First-principles data

B1 TaC
functional: rev-vdW-DF2
Poisson's ratio (Hill average): 0.220
longitudinal speed of sound in a polycrystal: 6.644 km/s
transverse speed of sound in a polycrystal: 3.979 km/s
elastic Debye temperature: 589.4 K
experiment: Poisson's ratio 0.24 (experiment of Brown et al. 1966), Debye temperature 489 K (calorimetric, computed per mole of metal atoms only, low-temperature specific heat)

GeS$_2$ [I$\bar{4}$2d]
functional: r2SCAN
elastic constant C44: 28.77 GPa
Poisson's ratio (Hill average): 0.224
longitudinal speed of sound in a polycrystal: 3.844 km/s
transverse speed of sound in a polycrystal: 2.293 km/s
elastic Debye temperature: 261.6 K
experiment: GeS2 (amorphous): Debye temperature 170 K (low-temperature limit)

ScAlTe$_2$ [P$\bar{3}$m1], SL with (m, n) = (4, 4)
functional: mBEEF
density of states within about 0.4 eV of the Fermi level: 0.482 states/eV per atom

Zr6Al2BC [R-3m], 2 + 2 superlattice
functional: r2SCAN
remark: doubtful: the average over energy may be far from the value at the Fermi level itself, and can even change the other way
density of states within about 0.4 eV of the Fermi level: 0.457 states/eV per atom

Ta2Te2Se3S3 [Pm], 1 + 1 superlattice
functional: PET-MAD-S 1.6 (machine-learned potential)
volume: 24.3 Å³/atom

VMn2 [I4/mmm]
functional: PET-OMat-S (machine-learned potential)
formation energy: -0.13 eV/atom

MoIr$_2$Co [Ama2]
functional: r2SCAN
volume: 13.7 Å³/atom

Ti$_6$GeSb [C2/m], SL with (m, n) = (2, 2)
functional: PBEsol
reflectance at 589 nm: 55.14 %
refractive index at 589 nm: 3.101
extinction coefficient at 589 nm: 3.291
refractive index at 193 nm: 1.572
extinction coefficient at 193 nm: 2.439

HfTaCr$_4$ [F$\bar{4}$3m]
functional: HSE06
density of states within about 0.4 eV of the Fermi level: 0.400 states/eV per atom

Sc$_2$Ni$_8$ZnAu [P$\bar{4}$m2], SL with (m, n) = (1, 1)
functional: MS2
density of states within about 0.4 eV of the Fermi level: 0.712 states/eV per atom

Y2NiRh [Pmma], 1 + 1 superlattice
functional: PBEsol
elastic Debye temperature: 259.9 K

Po$_2$Bi$_2$S, two-dimensional crystal
functional: PBEsol+D3
ionization energy: 4.92 eV

Ba2MoWO8 [I-4], 1 + 1 superlattice
functional: PBEsol
remark: doubtful
mean electron effective mass: 1.88 m_e

Ta$_6$WIr$_5$ [Cmmm]
functional: BEEF-vdW
remark: doubtful: it includes the strain energy of another functional's geometry
formation energy: -0.40 eV/atom

Fe$_3$Co$_3$Pt$_2$ [Pmm2], SL with (m, n) = (1, 1)
functional: PBEsol+DMFT
largest lasting moment of a d shell in the paramagnet: 1.973 μB
largest instantaneous moment of a d shell: 2.487 μB

Sr6SeTeS4 [C2]
functional: r2SCAN
volume: 29.8 Å³/atom

1T-ZrTe$_2$
functional: r2SCAN+D3(BJ)+SOC
density of states within about 0.4 eV of the Fermi level: 0.285 states/eV per atom

CdZr$_3$ [I4/mmm]
functional: BLYP
remark: doubtful: it includes the strain energy of another functional's geometry
formation energy: -0.04 eV/atom

ScCu$_2$Ag$_2$Sn [Imm2], SL with (m, n) = (1, 1)
functional: r2SCAN
volume: 17.1 Å³/atom

LaNbO$_4$ [Cmc2$_1$]
functional: r2SCAN
volume: 13.7 Å³/atom
experiment: LaNbO4 (C2/c): volume 13.95 Å³/atom (diffraction)

rock-salt PbSe
functional: r2SCAN
theoretical band gap: 0.66 eV
experiment: band gap 0.27 eV (powder, diffuse reflectance)

BaSrFeRuO6 [F-43m], 1 + 1 superlattice
functional: PBEsol
remark: not the ground state; doubtful: two programs disagree under PBEsol
density of states within about 0.4 eV of the Fermi level: 0.671 states/eV per atom
spin polarisation near the Fermi level: 29.17 %
largest spin moment on one atom: 3.612 μB

3R-AgGaO$_2$
functional: HSE06
theoretical band gap: 2.04 eV
experiment: band gap 2.4 eV (α)

Au$_4$TiCu [C2/m], SL with (m, n) = (2, 2)
functional: PBEsol
volume: 15.8 Å³/atom

Hf$_2$C [P$\bar{3}$m1]
functional: RPA@r2SCAN
formation energy: -0.68 eV/atom

SrCaMo$_2$O$_8$ [I$\bar{4}$], SL with (m, n) = (1, 1)
functional: PBEsol
mean electron effective mass: 2.56 m_e

Ru$_3$AsP [P3m1], SL with (m, n) = (1, 1)
functional: r2SCAN
formation energy: -0.33 eV/atom

Pd$_3$In [Pm$\bar{3}$m]
functional: OFR2
volume: 15.7 Å³/atom

Nb$_{10}$CuAg [Cmmm], SL with (m, n) = (1, 1)
functional: mTASK
density of states within about 0.4 eV of the Fermi level: 0.884 states/eV per atom

Mg$_2$Ag$_3$Hg [P$\bar{3}$m1]
functional: OFR2
remark: doubtful: it includes the strain energy of another functional's geometry
formation energy: -0.13 eV/atom

TiCoNiAl$_2$ [Pc], SL with (m, n) = (2, 2)
functional: optPBE-vdW
remark: doubtful: it includes the strain energy of another functional's geometry
formation energy: -0.23 eV/atom

Sr$_3$MgSe$_2$S$_2$ [P4mm], SL with (m, n) = (4, 4)
functional: PET-MAD-S 1.6 (machine-learned potential)
volume: 27.0 Å³/atom